formula; space group; case; method; remark; result; measured
TlPF6; R-3; -; PET-MAD-S 1.6 (machine-learned potential); without LO-TO splitting; highest zone-center phonon 789 cm-1; -
MnP-type PdSi; Pnma; -2.4% biaxial strain in the (100) plane; PET-OMat-S (machine-learned potential); -; lowest optical phonon at the zone centre (negative if imaginary) 81.75 cm⁻¹; -
Li2LaScTe4; P2/m; -; r2SCAN; -; mean distance from the Sc site to its 6 nearest neighbours 2.995 Å; -
Hf5Pd3; P4/mmm; -; HSE06; -; bulk modulus 140 GPa; -
Si7C; Pmm2; +2.4% uniaxial strain along [010]; B1WC; -; volume 17.1 Å³/atom; -
CaFeO4; I41/a; -; HSE06; -; volume 12.4 Å³/atom; -
FrRuCl2F4; P-1; -; HSE06; not the ground state; magnetic moment 0.38 μB/atom; -
Tl3AsSe3; R3m; -; LDA; doubtful: the gap is so narrow that the bands may be crossed or inverted; calculated band gap 0.06 eV; band gap 1.3 eV
Co5Li; P4/mmm; -; r2SCAN; -; "density 7.409 g/cm³; mean distance to the nearest neighbour 2.462 Å; lattice constant a 2.474 Å; lattice constant c 11.04 Å; mean distance from the Co site to its 12 nearest neighbours 2.500 Å"; -
V3CN2; Ima2; -; PBEsol; -; bulk modulus 297 GPa; -
Sr2Se3S3; P1; -; r2SCAN; -; "density 3.920 g/cm³; mean distance to the nearest neighbour 2.453 Å; lattice constant a 5.269 Å; lattice constant b 5.663 Å; lattice constant c 7.239 Å; mean distance from Se to its nearest neighbour 2.274 Å"; -
BeHgGeSe4; I-4; -; PBEsol; -; electron effective mass 0.11 m_e; -
ScZr4Cu; P4/mmm; -; r2SCAN; -; "lattice constant a 3.206 Å; lattice constant c 12.55 Å; density 6.095 g/cm³; mean distance to the nearest neighbour 3.007 Å"; -
ZnTe; P63mc; at 4 GPa; HSE06; -; volume 27.0 Å³/atom; ZnTe (F-43m) at ambient pressure: volume 28.22 Å³/atom (diffraction)
Mg2LaZn2; I4/mmm; -1% biaxial strain in the (110) plane; SevenNet-l3i5 (machine-learned potential); -; lowest optical phonon at the zone centre (negative if imaginary) 59.68 cm⁻¹; -
LiCuS; F-43m; -; SG4; -; "lowest optical phonon at the zone centre (negative if imaginary) 173.7 cm⁻¹; birefringence (extraordinary less ordinary index) 0.000"; -